Computed values

| Formula | Symmetry | observed | Functional | Formation energy [eV/atom] |
|---|---|---|---|---|
| BiRhS | P213 | - | r2SCAN+rVV10 | -0.52 |
| Ca3ReN3 | P63/m | - | r2SCAN | -0.93 |
| KPdO(PO$_{4}$) | No. 12 | - | r2SCAN+rVV10 | -1.65 |
| rhombohedral LaCoO$_{3}$ | - | formation enthalpy -1232 kJ/mol, or -2.554 eV/atom (powder, 298.15 K, acid solution calorimetry) | r2SCAN | -2.52 |